Calculated properties

TaVO5 (I4mm), at 4 GPa / GGA-PBEsol / unit cell dimension a: 5.075 angstrom / c-axis length: 8.986 angstrom / theoretical density: 4.476 g cm⁻³ / mean nearest-neighbour (NN) spacing: 1.782 angstrom / shortest Ta–X distance (X in the first shell): 1.859 angstrom / distance from Ta to its farthest first-shell neighbor: 1.912 angstrom
PdCdSi (Fmmm), at 3 GPa / GGA-PBEsol / average DOS within approximately ±0.2 eV of the Fermi level: 0.326 states/eV per atom
tetragonal PbTiO3 (P4mm), +1.2% biaxial strain in the (100) plane / PW91 / calculated minimum direct band gap: 2.787 eV
PbTiCl6 (R3), +1% biaxial strain in the (0001) plane / rev-vdW-DF2 / unit cell dimension a: 6.865 angstrom / theoretical density: 3.482 g cm⁻³ / mean nearest-neighbour (NN) spacing: 2.419 angstrom / shortest Cl–X distance (X in the first shell): 2.337 angstrom / distance from Cl to its farthest first-shell neighbor: 2.386 angstrom / relative change in the (0001) interplanar spacing: -0.591 %
TaTiN2 (Imm2), +1% biaxial strain in the (010) plane / GGA-PBE / average DOS within approximately ±0.2 eV of the Fermi level: 0.700 states/eV per atom / mean carrier speed at the Fermi energy: 2.369 10⁵ m/s / elastic strain energy: 3.985 meV/atom / ⟨σ_∥⟩ (tension positive): 6.652 GPa
cubic SrF2 (Fm-3m) / HSE06@PBE / calculated minimum direct band gap: 9.175 eV
Ge4SSe3 (P4/mmm) / LDA (remark: doubtful: it includes the strain energy of another functional's geometry) / ΔE_f: -0.2 eV atom⁻¹
BST 50/50 (P4/mmm) / GW (G₀W₀@PBE) / calculated minimum direct band gap: 3.288 eV; vs experiment: BaSrTi2O6 (alloy, Pm-3m): smallest direct gap 3.96 eV (film, optical transmittance)
ZrHfSi2 (P2_1/m), on the lattice of ZrTiSi2 / RPBE / average DOS within approximately ±0.2 eV of the Fermi level: 0.235 states/eV per atom
PdNb2S3Se3, freestanding sheet, +4.8% biaxial strain in its plane / WC / average DOS within approximately ±0.2 eV of the Fermi level: 0.155 states/eV per atom
EuZnAlP2 (P21/m), +1.5% uniaxial strain along [010] / SevenNet-0 (machine-learned potential) / volume per atom: 20 Å^3/atom
Y2PdInGe4 (P4/mmm) / PET-OMAD-S (machine-learned potential) / G_VRH: 23.71 GPa / VRH-averaged elastic modulus E: 65.03 GPa / elastic constant C11: 107.3 GPa / elastic constant C12: 80.55 GPa / elastic constant C13: 60.38 GPa / elastic constant C33: 141.6 GPa
L12 Pt3In (Pm-3m), -0.8% biaxial strain in the (111) plane / GGA-PBEsol / DOS at E_F: 0.795 states/eV per atom / mean carrier speed at the Fermi energy: 3.890 10⁵ m/s / elastic strain energy: 2.523 meV/atom / ⟨σ_∥⟩ (tension positive): -3.115 GPa
In5Sb4Bi (R3m) / PBE+D3(BJ) / volume per atom: 36 Å^3/atom
Ag3Cu3Sn2 (Pm) / SevenNet-0 (machine-learned potential) (remark: doubtful: it relaxed to a cell whose proportions differ from the given one's by over 8%) / ΔE_f: 0.0 eV atom⁻¹
CdHgZnS3 (P3m1), -3.6% biaxial strain in the (0001) plane, other dimensions held / Stillinger-Weber (force field) / elastic strain energy: 34.70 meV/atom / ⟨σ_∥⟩ (tension positive): -6.826 GPa
Ta2Mo (Fmmm) / EAM (force field) / G_VRH: 81.37 GPa / VRH-averaged elastic modulus E: 216.9 GPa / Poisson's ratio from the Hill-averaged bulk and shear moduli: 0.333 / longitudinal wave velocity of the polycrystalline aggregate: 4.677 km/s / isotropic aggregate V_S: 2.341 km/s / Debye temperature (elastic): 303.7 K
Ge2Si (Imma) / HSE06@PBE / calculated electronic band gap: 1.0 eV
InScAl4N6 (Cm) / GGA-PBE / electron band mass: 0.30 mₑ
Ta4WN4Cl4 (P3m1) / vdW-DF-cx / volume per atom: 17 Å^3/atom
RuIr (P4/mmm), +2.25% biaxial strain in the (001) plane / GGA-PBEsol / unit cell dimension a: 2.744 angstrom / c-axis length: 3.737 angstrom / theoretical density: 17.31 g cm⁻³ / mean nearest-neighbour (NN) spacing: 2.694 angstrom / shortest Ru–X distance (X in the first shell): 2.694 angstrom / distance from Ru to its farthest first-shell neighbor: 2.744 angstrom
MgZn3S2Se2 (Amm2) / GGA-PBEsol / ΔE_f: -0.9 eV atom⁻¹
BaBiO2Cl (Cmcm) / HSEsol / calculated minimum direct band gap: 4.346 eV; vs experiment: band gap 3.71 eV (powder, UV-vis diffuse reflectance)
yttrium(III) phosphide (Fm-3m) / LDA / volume per atom: 21 Å^3/atom; vs experiment: volume 22.69 Å³/atom (diffraction)